CsHg2GaSe4 [I222], (100) surface, 13.3 Å film
functional: HSE06
mean nearest-neighbour distance: 2.593 Å
distance between the top and bottom atomic planes of the slab: 13.23 Å
minimum nearest-neighbour distance: 2.411 Å

fct FePt, Cd_Pt, 1 in 16
functional: PBEsol
density of states within about 0.4 eV of the Fermi energy: 0.767 states/eV per atom
degree of spin polarisation around E_F: -36.67 %
highest spin magnetic moment among all atomic sites: 2.906 μ_B

L12 Fe3Ge
functional: HSE03
density of states within about 0.4 eV of the Fermi energy: 0.416 states/eV per atom
degree of spin polarisation around E_F: -34.20 %
highest spin magnetic moment among all atomic sites: 3.005 μ_B
lab value: ordered moment = 2.2 μB (for Fe, magnetization and Mossbauer spectroscopy)

Cs2H6MnNa(11-20) slab [P-3m1, #164], 12.4 Å film
functional: HSE06
total magnetic moment per atom: 0.20 μ_B/atom

ordered Sn0.1875Ge0.8125 [Cm, #8], neutral Vac_Sn (site 2 of 3), 32-atom cell
functional: r²SCAN+SOC
calculated gap between the highest occupied and lowest unoccupied levels: 0.000 eV

Ta5TiW6(0 0 1) slab [Immm, #71], 13.6 Å film
functional: PBEsol
surface energy γ: 3.07 J/m2

Ba3SrSn2Te6 [P1]
functional: HSE06
remark: doubtful: the cells may differ in a second way, such as a distortion that only some of them made, so their differences needn't come from the stated change
ρ: 5.191 g/cm^3
mean nearest-neighbour distance: 3.161 Å
unit-cell parameter b: 8.317 Å
c-axis length: 9.659 Å

CaMg2Pt9 [R-3m], neutral Mg vacancy, 36-atom cell
functional: r2SCAN
density of states within about 0.4 eV of the Fermi energy: 0.566 states/eV per atom

Cr3N2(0001) slab [R-3c, #167], 7.1 Å film
functional: HSE06
density of states within about 0.2 eV of the Fermi energy: 0.501 states/eV per atom

Ag2Ga9Mg3 [C2/m, #12]
functional: PBEsol
B_0: 67 GPa

Ca2RhZn3 [P63/mmc, #194]
functional: MACE-MPA-0 (machine-learned potential)
atomic volume: 19.2 Å^3/atom

Br5Cs2In [P4/mmm, #123]
functional: r2SCAN
c44: 4.21 GPa
Poisson's ratio (Hill): 0.286
longitudinal sound velocity v_l (polycrystalline): 2.150 km/s
polycrystalline transverse sound velocity: 1.177 km/s
Debye temperature Θ_D from the average sound velocity: 112.8 K

AsCdNa(0 1 0) slab [Pnma, #62], 8.9 Å film
functional: HISS
IP: 4.31 eV

Nb2Mo3 [R-3m], neutral Nb vacancy, 35-atom cell, Nb-rich
functional: r²SCAN+rVV10+SOC
remark: doubtful: it includes the strain energy of another functional's geometry
formation energy: 4.57 eV

NbO4Rh(0 1 0) slab [P2/c, #13], 17.1 Å film
functional: HSE06
mean nearest-neighbour distance: 1.920 Å
distance between the top and bottom atomic planes of the slab: 15.84 Å
minimum nearest-neighbour distance: 1.841 Å

AsBiRu3Ti2 [Cm, #8]
functional: PET-OMAD-S+D3(BJ) (machine-learned potential)
atomic volume: 15.7 Å^3/atom